Calculated properties

titanium nitride (TiN) [#160] by SCAN → mean atomic volume 10 A^3/atom; vs measured: TiN (Fm-3m): volume = 9.51 Å³/atom (diffraction)
Co₂Ni₃Ag [#123], (001) plane strained biaxially by +1.5%, remaining dimensions unchanged by r2SCAN → minimum optical phonon frequency ω_min at the Γ point (imaginary modes negative) 80.70 1/cm
OsTlOCl₄ [#12] by r2SCAN → computed band gap 0.0 eV
W₃IrPt₂ [#123] by rev-vdW-DF2 → mean atomic volume 15 A^3/atom